Computed values

* hexagonal GeS (P63/mmc): PBE DOS near EF (about ±0.2 eV) 0.093 states/eV per atom
* tetragonal TiHfN2 (P4/mmm): PBE formation energy -1.78 eV/atom
* rutile CrO2 (P42/mnm): PBE (remark: doubtful) largest local spin magnetic moment μ_spin 2.108 Bohr magnetons
* InGa2AlP4 (Cm), +2% biaxial strain in the (010) plane, other dimensions held: GFN1-xTB (tight binding) total energy per atom referenced to zero strain 9.166 meV per atom, mean in-plane stress (negative in compression) 3.070 GPa
* CuBiTe2 (R-3m), at 1.5 GPa: PBEsol atomic volume 25.1 Å^3/atom
* monoclinic NbGaLu4O10 (Cc): SevenNet-0+D3(BJ) (machine-learned potential) bulk modulus 89 GPa
* B2NP (R3m): rSCAN orientationally averaged effective hole mass (harmonic average) 0.288 m0
* Cu (Fm-3m): PBEsol elastic stiffness constant C44 92.13 GPa, polycrystalline Poisson's ratio ν (Hill average) 0.341, polycrystalline longitudinal elastic wave velocity vl 5.122 km/s, isotropic aggregate VS 2.515 km/s, Debye characteristic temperature from elastic data 374.2 K; vs experiment: C44 = 75.4 GPa (cubic, single crystal, 298 K), Poisson's ratio = 0.35 (annealed), longitudinal speed of sound = 4759 m/s (fcc, bulk waves), transverse speed of sound = 2.325 km/s (polycrystal, 295 K), Debye temperature = 320 K (fcc, 298 K, calorimetric)
* cubic BiNiCuAg (F-43m), in the unit cell of AgCuNiSn: WC net magnetic moment μ 0.00 μB/atom
* hexagonal CoRh6Mn (P-6m2): PBE lattice parameter a 5.402 angstrom, c-axis lattice parameter 4.306 angstrom, ρ 11.16 g/cm^3, avg. NN distance rNN 2.648 angstrom, shortest center-to-vertex distance in the Mn coordination polyhedron 2.653 angstrom, longest Mn bond length in the first coordination shell 2.701 angstrom
* trigonal PbSi3C2Ge2 (P3m1), P = 6 GPa: rev-vdW-DF2 atomic volume 15.6 Å^3/atom
* hexagonal V3Ga3N8 (P-6): PET-OMAD-S (machine-learned potential) elastic stiffness constant C44 35.02 GPa, polycrystalline Poisson's ratio ν (Hill average) 0.379, polycrystalline longitudinal elastic wave velocity vl 6.962 km/s, isotropic aggregate VS 3.073 km/s, Debye characteristic temperature from elastic data 441.2 K
* hexagonal ZnAu (P63/mmc): vdW-DF DOS near EF (about ±0.2 eV) 0.237 states/eV per atom
* L1₀-ordered AgAu, +1.5% axial strain in the [100] direction: MACE-MPA-0 (machine-learned potential) total energy per atom referenced to zero strain 0.842 meV per atom, uniaxial stress (tension positive) 0.953 GPa
* orthorhombic Fe2Na2F7 (Imm2): PBE+U formation energy -2.80 eV/atom
* tetragonal ZnCs3Cl5 (I4/mcm), +1.5% axial strain in the [100] direction: SevenNet-l3i5 (machine-learned potential) atomic volume 36.7 Å^3/atom; vs experiment: unstrained ZnCs3Cl5 (I4/mcm): volume = 34.39 Å³/atom (292 K, diffraction)